{"compound": "Al2In3As2Sb3", "space_group": "Imm2", "system": "(001) plane strained biaxially by -1.5%", "method": "DFT (PBE)", "longest As–neighbour distance in the first coordination sphere [Å]": 2.690, "ε_⊥ (normal to the (001) plane) [%]": 1.555}
{"compound": "Sb2S3", "space_group": "R-3m", "experimental value": "Sb2S3 (Pnma): volume 24.41 Å³/atom (diffraction)", "method": "PBE+D3(BJ)", "volume per atom [Å^3/atom]": 23.6}
{"compound": "InScYN3", "space_group": "P3m1", "system": "(10-10) plane strained biaxially by -1.6%", "method": "DFT (PBEsol)", "lattice parameter c [Å]": 7.823, "crystallographic density D_x [g cm⁻³]": 6.495, "average nearest-neighbor distance ⟨d_NN⟩ [Å]": 2.278, "minimum first-shell coordination distance d_min of In [Å]": 2.294, "longest In–neighbour distance in the first coordination sphere [Å]": 2.382, "ε_⊥ (normal to the (10-10) plane) [%]": 1.030}
{"compound": "Pt2GeSi", "space_group": "Pmc21", "system": "strained +3.38% in shear between [001] and [100]", "method": "DFT (r2SCAN)", "mean density of states in a window of roughly ±0.2 eV centred on E_F [states/eV per atom]": 0.226, "strain energy per atom [meV per atom]": 3.063, "σ_shear [GPa]": 1.825}